DFT results

orthorhombic Pd4PtNb (Cmmm)
functional: DFT (PBEsol)
V/N: 15.0 Å3/atom

Ca8ZnCd3Si4 (Pm-3m)
functional: DFT (PBEsol)
V/N: 23.7 Å3/atom

rhombohedral SnNiO3 (R-3)
functional: WC
V/N: 11.2 Å3/atom

cubic Sr3BaPo4 (Pm-3m)
functional: DFT (r2SCAN)
V/N: 42.0 Å3/atom

orthorhombic Zn2SSe (Pmn21)
functional: DFT (PBEsol)
V/N: 20.8 Å3/atom

cubic NbTa3Ag4O12 (Im-3m)
functional: DFT (r2SCAN)
V/N: 12.4 Å3/atom

Al2PAs (I-42d)
functional: B3PW91
V/N: 21.7 Å3/atom

orthorhombic AgK2Sb (Cmcm)
functional: DFT (r2SCAN)
V/N: 34.3 Å3/atom
measured: AgK2Sb (C2221): volume = 33.97 Å³/atom (diffraction)

tetragonal Au2RhY (I-4m2)
functional: DFT (PBEsol)
V/N: 17.8 Å3/atom

orthorhombic Cu4La2As2P (C2221)
functional: DFT (r2SCAN)
V/N: 19.1 Å3/atom

monoclinic Sn4SSe7 (Cm)
functional: PET-OMat-S+D3(BJ) (machine-learned potential)
V/N: 25.4 Å3/atom

monoclinic W2VHfO10 (Cm)
functional: DFT (PBEsol)
V/N: 13.2 Å3/atom

tetragonal Pt5Fe4 (I4/mmm)
functional: DFT (r2SCAN)
V/N: 14.2 Å3/atom

tetragonal Ga2Te5 (I4/m)
functional: DFT (LDA)
V/N: 28.9 Å3/atom

monoclinic ZnGePAs (Cc)
functional: DFT (PBEsol)
V/N: 21.0 Å3/atom

orthorhombic Na2C2PN (Pmm2)
functional: DFT (r2SCAN)
V/N: 19.5 Å3/atom